DFT results

1. InGaTeO6 (P312), (0001) surface: r²SCAN (remark: may be polar) surface energy 2.42 J/m²
2. Li2MgNb4O8 (P2/m, No. 10): r²SCAN bulk modulus 170 GPa
3. Cu2CdP8 (P1, No. 1): HSE computed least direct gap 1.47 eV
4. B2 PdIn: r2SCAN, from the optical spectrum plasma energy of the free electrons 8.00 eV
5. Zn3MnO4 (I-42m, No. 121), temperature: 300, mass of: Mn, mass: 65.4: Boltzmann equation in r2SCAN+U, with Mn's mass set to 65.4 (remark: without scattering by spins) mean lattice thermal conductivity at 300 K by the Boltzmann equation in r2SCAN+U, with one element's mass changed 32.13 W/(m K), lattice thermal conductivity in its best direction at 300 K by the Boltzmann equation in r2SCAN+U, with one element's mass changed 32.81 W/(m K), lattice thermal conductivity in its worst direction at 300 K by the Boltzmann equation in r2SCAN+U, with one element's mass changed 30.79 W/(m K), ratio of the best direction's lattice thermal conductivity to the worst's at 300 K by the Boltzmann equation in r2SCAN+U, with one element's mass changed 1.07, mean lattice thermal conductivity with one isotope of each element at 300 K by the Boltzmann equation in r2SCAN+U, with one element's mass changed 34.23 W/(m K), lattice thermal conductivity along a at 300 K by the Boltzmann equation in r2SCAN+U, with one element's mass changed 32.81 W/(m K)
6. Fe8Co7Ni (P4/mmm, No. 123), (111) surface: r²SCAN surface energy 2.62 J/m²
7. calcium fluorobromide (R-3m, No. 166): r2SCAN+rVV10 computed least direct gap 4.90 eV
8. CaHfNi2BiSb (P-4m2, No. 115): r²SCAN bulk modulus 93 GPa
9. Sm6TaO12 (R-3, No. 148): r2SCAN, with PBEsol's ε∞ highest vibration at Γ, with the longitudinal shift 743 cm⁻¹, largest principal refractive index 3.05
10. PtTiO4 (Cmmm, No. 65), (110) surface: r²SCAN surface energy 1.59 J/m²
11. MnBeB3 (P2/m): GGA-PBEsol volume 7.5 Å³ per atom
12. CaCu4Au (F-43m, No. 216): r²SCAN computed band gap 0.00 eV
13. CdI2-type magnesium chloride: HSE06+D3 formation energy -2.13 eV per atom [experimental value: MgCl2 (R-3m): formation enthalpy -2.217 eV/atom (298 K, reviewed thermochemical data)]
14. LiAl3 (R-3m, No. 166), (10-11) surface: GGA-PBEsol surface energy 0.89 J/m²
15. BeSiP2 (C222, No. 21), (110) surface: r²SCAN surface energy 1.26 J/m²
16. Ba2ZnSbO6 (Fm-3m, No. 225): r2SCAN+rVV10 plasma frequency along a 2.01 eV, plasma frequency along b 2.01 eV, plasma frequency along c 2.01 eV, highest plasma frequency of any direction 2.01 eV